Computed values

When Cd2CrO4 (Pbam) is calculated with r²SCAN, the magnetic moment per atom is 0.00 μB per atom. We ran PW91 on CrVO4-type PVO4 (Cmcm) (uniaxial strain ∥ [100]: -2.4%) (remark: not the ground state) and found that its magnetic moment per atom is 0.33 μB per atom. When FePd (R-3m) (under biaxial strain of -3% in the (0001) plane) is calculated with GGA-PBEsol, the magnetic moment per atom is 1.55 μB per atom. Experiment gives unstrained FePd (disordered fcc, Fm-3m) a saturation moment per atom of 1.5 μB (298 K, atomically disordered). When SnFe3Ge2 (P-6m2) (spins ferromagnetic) is calculated with r²SCAN, the magnetic moment per atom is 1.11 μB per atom. When Mn2Sb2O5 (P-3m1) is calculated with GGA-PBEsol, the magnetic moment per atom is 1.11 μB per atom. When La3FeAl2O9 (P4/mmm) ((001) plane strained biaxially by -3.6%, remaining dimensions unchanged) is calculated with GGA-PBEsol, the magnetic moment per atom is 0.15 μB per atom. When CoAg (P-6m2) (-3% [11-20] uniaxial strain, lateral dimensions fixed) is calculated with PW91, the magnetic moment per atom is 0.86 μB per atom. We ran GGA-PBEsol on NiFe (R-3m) ((0001) plane strained biaxially by +1.5%, remaining dimensions unchanged) and found that its magnetic moment per atom is 1.59 μB per atom. When unstrained Fe0.5Ni0.5 (alloy, Fm-3m) is measured, the saturation moment per atom is 1.69 μB (experimental value quoted from Swartzendruber et al.). When Hf3V2CN4 (R3m) is calculated with GGA-PBE (remark: doubtful: the run may have ended in a false, metastable or unconverged electronic or spin state), the magnetic moment per atom is 0.07 μB per atom. When Nb2MnFe (P4/mmm) is calculated with LDA, the magnetic moment per atom is 0.19 μB per atom. When Hf2TiMoSi2 (P21/m) is calculated with GGA-PBE, the magnetic moment per atom is 0.09 μB per atom. When IrCo2Ni (P3m1) (+1% uniaxial strain along [1-100], other dimensions held) is calculated with GGA-PBE, the magnetic moment per atom is 1.08 μB per atom. We ran GGA-PBE on ilmenite-type MnSnO3 (R-3) (under biaxial strain of -1.5% in the (0001) plane) and found that its magnetic moment per atom is 0.00 μB per atom. We ran LDA on antiperovskite Fe3RhN ((001) plane strained biaxially by +1%, remaining dimensions unchanged) and found that its magnetic moment per atom is 1.66 μB per atom. Measurements on unstrained Fe3RhN (Pm-3m) find a net moment of 1.66 μB/atom (from the saturation magnetisation). When Hf2ZrV (Imm2) (under biaxial strain of -0.5% in the (001) plane) is calculated with GGA-PBE, the magnetic moment per atom is 0.40 μB per atom. We ran GGA-PBE on Co2NiAgAl4 (Pmmm) (uniaxial strain ∥ [100]: -1.5%) and found that its magnetic moment per atom is 0.13 μB per atom. When Ni3As2O8 (Cmce) is calculated with PBE+U, the magnetic moment per atom is 0.00 μB per atom. When MoCr3O8 (P2/m) (uniaxial strain ∥ [001]: -0.8%) is calculated with GGA-PBEsol, the magnetic moment per atom is 0.59 μB per atom. When NiO (R-3m) (+5.4% shear deformation between [1-100] and [0001]) is calculated with GGA-PBE, the magnetic moment per atom is 0.00 μB per atom. We ran RPBE on CoNiCuIn (F-43m) and found that its magnetic moment per atom is 0.41 μB per atom. We ran r²SCAN on YS2VO8 (Aem2) and found that its magnetic moment per atom is 0.00 μB per atom. We ran PBE+U on Na3CoB3O7 (P-1) and found that its magnetic moment per atom is 0.21 μB per atom. When Co2HfWO8 (Amm2) is calculated with GGA-PBEsol (remark: not the ground state), the magnetic moment per atom is 0.67 μB per atom. When CoAu6Si (P4/mmm) (on the lattice of CoPd6Si) is calculated with GGA-PBEsol, the magnetic moment per atom is 0.00 μB per atom.